First-principles data

crystal & symmetry & system & functional & remark & result & measured \\
\hline
vanadium nickel selenide (VNi$_{3}$Se$_{4}$) & P$\bar{4}$2m & +1% isotropic strain within the (001) plane & hybrid DFT (HSE06) & - & computed band gap 0.00 eV & - \\
TaMoSi2C4 & P3m1 & at 4 GPa & DFT (r2SCAN) & - & mean atomic volume 11.6 A^3/atom & - \\
MgHg4SeTe4 & R3m & - & PET-OMat-S+D3(BJ) (machine-learned potential) & - & modulus of rigidity (Hill average) 10.90 GPa; modulus of elasticity (Hill average) 29.95 GPa; c$_{11}$ 60.48 GPa; c$_{12}$ 31.30 GPa; c$_{13}$ 27.93 GPa; c$_{33}$ 62.01 GPa & - \\
CrIr$_{3}$Ru$_{2}$ intermetallic & Amm2 & - & MACE-MPA-0 (machine-learned potential) & - & mean atomic volume 13.9 A^3/atom & - \\
Zr$_{2}$Fe$_{2}$In intermetallic & P4/mbm & - & DFT (r2SCAN) & - & net magnetization 0.67 μB/atom & - \\
hafnium zirconium molybdenum nitride (HfZrMo$_{6}$N$_{8}$) & Fmmm & - & DFT (r2SCAN) & - & electronic DOS in a window of about ±0.4 eV centered on the Fermi energy 0.521 states/eV per atom & - \\
niobium tin carbide (Nb$_{4}$SnC$_{3}$) & P6$_{3}$/mmc & - & DFT (r2SCAN) & - & mean atomic volume 13.5 A^3/atom & - \\
Ta4Ni & I4/m & - & BEEF-vdW & - & mean atomic volume 17.0 A^3/atom & - \\
Mg2ZnP2 & Ibam & - & DFT (r2SCAN) & - & crystallographic density D$_{x}$ 3.246 g/cc; average nearest-neighbor distance ⟨d$_{NN}$⟩ 2.495 Å; unit-cell parameter a 6.285 Å; b-axis lattice constant 10.60 Å; c 5.404 Å; ⟨d$_{NN}$⟩ (P site, 7-fold coordination) 2.637 Å & - \\
Ge$_{2}$ZnO$_{2}$Cl$_{2}$ & C2/m & - & r²SCAN+rVV10 & - & mean atomic volume 17.3 A^3/atom & - \\
MnCu$_{2}$Zn intermetallic & P4/mmm & (001)-plane biaxial strain: -1.5%, cell clamped out of plane & MACE-MPA-0 (machine-learned potential) & doubtful: it relaxed to a cell whose proportions differ from the given one's by over 8% & energy difference ΔE with respect to the unstrained lattice 4.097 meV/atom; mean biaxial stress (tension positive) -3.461 GPa & - \\
IrNiCu$_{3}$Al$_{5}$ intermetallic & Cm & - & DFT (r2SCAN) & - & formation energy from the elements -0.46 eV atom⁻¹ & - \\
Y4PdGa3 & Imm2 & - & SevenNet-l3i5 (machine-learned potential) & - & formation energy from the elements -0.72 eV atom⁻¹ & - \\
WNi$_{4}$Al$_{3}$ intermetallic & I4/mmm & - & PET-OMat-S (machine-learned potential) & - & wavenumber of the lowest-lying optical phonon at the Brillouin zone centre (negative if imaginary) 94.04 cm-1 & - \\
zirconium iridium copper silicide (Zr$_{2}$Ir$_{3}$CuSi$_{4}$) & P$\bar{4}$m2 & +1% isotropic strain within the (001) plane & optPBE-vdW & - & electronic DOS in a window of about ±0.2 eV centered on the Fermi energy 0.469 states/eV per atom; energy difference ΔE with respect to the unstrained lattice 0.804 meV/atom; mean biaxial stress (tension positive) 0.882 GPa & - \\
Fe$_{4}$Pt$_{5}$Ni intermetallic & P4/mmm & - & DFT (r2SCAN) & - & net magnetization 1.54 μB/atom & - \\
MgMn$_{3}$SeTe$_{3}$ & Amm2 & - & MACE-MPA-0 (machine-learned potential) & not the ground state & mean atomic volume 31.6 A^3/atom & - \\
SrCrO2 & P4/mmm & on the lattice of SrCuO2 & DFT (LDA) & - & net magnetization 0.67 μB/atom & - \\
copper aluminum germanide (Cu$_{6}$AlGe) & P4/mmm & lattice parameters set to Cu$_{6}$InGe values & vdW-DF & - & electronic DOS in a window of about ±0.2 eV centered on the Fermi energy 0.310 states/eV per atom & - \\
Sn$_{4}$Pb intermetallic & P$\bar{3}$m1 & - & DFT (PBEsol) & - & electronic DOS in a window of about ±0.2 eV centered on the Fermi energy 0.523 states/eV per atom & - \\
LiSeAsS & Cm & - & DFT (r2SCAN) & doubtful & conduction-band effective mass 0.11 m_e & - \\
Ba$_{2}$IrAu intermetallic & R3m & +2.4% isotropic strain within the (0001) plane & DFT (r2SCAN) & - & computed band gap 0.00 eV & - \\
magnesium cadmium telluride (MgCd$_{2}$Te$_{3}$) & Cc & uniaxial strain ∥ [010]: +1% & DFT (PBEsol) & - & mean atomic volume 33.8 A^3/atom & - \\
niobium oxide (NbO$_{2}$) & I4$_{1}$/amd & -3% isotropic strain within the (001) plane & MACE-MPA-0 (machine-learned potential) & doubtful: it relaxed to a cell whose proportions differ from the given one's by over 8% & mean atomic volume 12.5 A^3/atom & unstrained NbO2 (I41/a): volume = 11.72 Å³/atom (diffraction) \\